[DFT (r2SCAN)] Ir1 Nb1 [P4/mmm] (remark: the lattice has imaginary phonons at 295 K in one or more functionals): lattice constant a = 2.862 Å, lattice constant c = 3.868 Å; vs observed: a = 2.85, c = 3.861 Å (diffraction)
[r2SCAN+rVV10] coherent epitaxial Al film on Ag(111) (remark: this method missed its lab check on wetting): energy per atom to add monolayer 1 from the unstrained bulk metal (negative if it wets) = -0.08 eV, energy per atom to add monolayer 2 from the unstrained bulk metal = -0.04 eV, energy per atom to add monolayer 3 from the unstrained bulk metal = 0.04 eV, change in surface energy from the first monolayer, against the bulk metal = -0.18 J/m², binding energy per atom of the first monolayer against free atoms (positive if bound) = 3.82 eV, energy per atom to bury the first monolayer under the substrate's top layer = 0.03 eV
[r2SCAN+rVV10 with HSE06 band edges] alpha-germanium telluride [R3m], H at the Te position (HTe) (remark: a further charge may be stable; a charge may not be stable; this method missed its lab check): highest stable charge = 1 e, lowest stable charge = -1 e
[LAK on r2SCAN geometries] In-Ga-Zn oxide (amorphous, 2:1:1 metal atomic ratio), In atom (bonded to 5 O; 2.51 Å from the defect) at interstitial H (charge -1; as a hydroxyl; nearest metals In at 2.5 Å, In at 2.7 Å, Zn at 2.8 Å, Zn at 2.8 Å and In at 2.9 Å) (remark: such values missed their lab check, which had only other elements; a learned potential made the glass; the structure isn't a minimum in HSE06; metals trap two of the electrons, and in HSE06 such forms are almost never as stable as charge +1; includes a lasting rearrangement of the glass): quadrupole coupling C_Q of ¹¹⁵In = -201 MHz
[RPBE on r2SCAN+rVV10 geometries] one Ru atom on suspended single-layer 1H-MoTe2 with one O substituting for Te on the upper side (remark: not checked against measurements; a trap on the path costs more to leave; from below, a trap on the path costs more to leave; assumes that the spin changes freely): barrier to pass through the sheet from where it lands (from above) = 1.43 eV, barrier to pass through the sheet from where it lands (from below) = 0.36 eV
[r2SCAN molecular dynamics] bare W(110), one impact of a neutral 35 eV Ar atom, incident along the normal, on a line that passes 0.87 Å from W at the top and 0.84 Å from W 2.1 Å below the top, slab at 0 K, depths below the host's highest atom, negative above it (remark: one trajectory, not a mean): distance from the projectile to its nearest atom (at 29 fs) = 1.59 Å, distance from the projectile to its nearest atom (at 36.6 fs) = 1.89 Å, distance from the projectile to its nearest atom (at 51.9 fs) = 2.22 Å, distance from the projectile to its nearest atom (at 65.2 fs) = 3.28 Å, distance from the projectile to its nearest atom (at 71.8 fs) = 3.59 Å, distance from the projectile to its nearest atom (at 84.8 fs) = 4.44 Å
[harmonic transition-state theory on rev-vdW-DF2] CH2CHCH(CH2)O* + O* → CH2CH(O)CHCH* + OH* on Mo(110) (remark: this method missed its lab check on barriers): log10 of the forward rate constant in s⁻¹ (200 °C, per site at unit coverages) = 1.7, log10 of the forward rate constant in s⁻¹ (300 °C, per site at unit coverages) = 3.7, log10 of the forward rate constant in s⁻¹ (400 °C, per site at unit coverages) = 5.1, log10 of the backward rate constant in s⁻¹ (300 °C, per site at unit coverages) = 7.6
[r2SCAN+rVV10] otherwise H-covered (11-20) surface of 4H-SiC, reaction NH3(g) → NH2* + H* (dissociative adsorption; NH2 goes to the Si atom and H to the C atom) at two bonded surface atoms (bare Si and bare C), surface cell area 1.07 nm²: zero-point correction to the activation barrier (from the adsorbed state) = -0.15 eV, zero-point correction to the transition-state energy (relative to the separated reactants) = 0.01 eV, zero-point correction to the adsorption energy before reaction = 0.16 eV, zero-point correction to the reaction energy (from the separated reactants to the product) = 0.09 eV
[hybrid DFT (HSE06)] HfO2 (hafnium oxide) [Pca21], complex formed by the O vacancy and the O vacancy (VO–VO), charge -1, spin 1/2, on the O site with 4 Hf at a mean 2.18 Å and the O site with 4 Hf at a mean 2.18 Å, about C1 symmetry, nucleus: Hf with 6 O at 2.03 to 2.20 Å, 3.32 Å from the atom with the most spin (remark: this charge is never the stable one; the electron may be partly the host's own): net spin on the atom (in its Voronoi cell) = 0.041 electrons, net s spin on the atom (in its PAW sphere) = 0.001 electrons, net p spin on the atom (in its PAW sphere) = 0.001 electrons, net d spin on the atom (in its PAW sphere) = 0.027 electrons
[RPBE//rev-vdW-DF2] surface reaction CH2CC_ads → CH2C_ads + C_ads at the Al-terminated (110) surface of Al3Ti (remark: not checked against measurements): reaction energy (each species adsorbed separately) = 0.66 eV
[ωB97M-V/C-PCM//B3LYP-D4] cleavage of the Ge–Cl bond in Ge(OH)3-Cl by aqueous HF, 3 additional explicit water molecules, 1 M etchant, associative mechanism (remark: this method missed its lab check; the change with temperature is unreliable): log10 of the Eyring rate per bond in s⁻¹ (80 °C, 1 mol/L of etchant) = 6.0
[HSE06 on r2SCAN geometries] Si (silicon) [Fd-3m], ordered C-for-Si substitution (1 per 16 Si sites), charge-neutral Si15C cell with F-43m symmetry, under [111] uniaxial tensile stress, remaining stresses zero (remark: the structure may change to another form before the highest stress; on a coarse k-mesh that may miss the band edges): band gap (from the highest filled to the lowest empty level, so zero if the guest adds carriers, at r2SCAN's highest stress) = 0.10 eV
[r2SCAN + T-matrix and Boltzmann transport] InP (indium phosphide), F at the P position (FP), defect charge +2, F in a relaxed off-site position, scattering by free carriers excluded, 1e20 defects per cm³ (remark: this method missed its lab check on dopants that give free carriers; the defect's scattering is probably a little low; rough, as a distortion around the defect is nearly unstable): reduction of the lattice thermal conductivity at 300 K = 79 %, added thermal resistivity at 300 K = 58 m K/kW
[DFT-LDA] polar orthorhombic Hf0.5Zr0.5O2 (space group 29) with cation-site Cr at 6.25% and compensating O vacancies on 1.56% of the O sublattice, σ = 0, Hf15Zr15Cr2O63 SQS (one configuration), homogeneous P reversal through P4_2/nmc (remark: the same calculation in r2SCAN+rVV10 missed its lab check; the tetragonal structure is distorted; real films switch at far lower fields): intrinsic coercive field from the path's steepest slope (forward) = 13.6 MV/cm, intrinsic coercive field from the path's steepest slope (backward) = 30.7 MV/cm
[r2SCAN ΔSCF on r2SCAN+rVV10 geometries] clean RuAl(110) slab, Cl atom (in Cl4Mo; bonded to Mo, and to Al and Ru of the surface) of reacted MoCl5 (split into Cl4Mo (on Al and Ru) and Cl (on Al and Ru)), areal coverage of 1.00 per square nanometer (remark: its lab check passed, but had no case like this; other products may be lower): core-level Cl 2p3/2 binding energy (from the Fermi level, calibrated to one measured line) = 198.79 eV
[transition-state theory on HSE06-D3(BJ)//r2SCAN+rVV10] amorphous TiO2 surface bearing 4.1 OH groups per nm², reaction [C4H9S]* + Hf(NMe2)4 → NMe2* + [C4H9S]Hf(NMe2)3 (Hf(NMe2)4 = tetrakis(dimethylamido)hafnium) at a full inhibitor layer of butanethiol (bound by BuSH + OH* → C4H9S* + H2O; 2.7 per nm²), less one molecule per cell,, surface cell area 1.46 nm², p = 10 Pa (remark: not checked against measurements; no saddle was found; one patch of a glass that a learned potential made; the adsorbed product is only the whole precursor, with a bridging ligand; the products lie above the transition state; with estimated vibrations): log10 of the net rate per site in s⁻¹, ignoring competing reactions (150 °C) = -1.3, log10 of the net rate per site in s⁻¹, ignoring competing reactions (250 °C) = 2.7, log10 of the net rate per site in s⁻¹, ignoring competing reactions (350 °C) = 2.9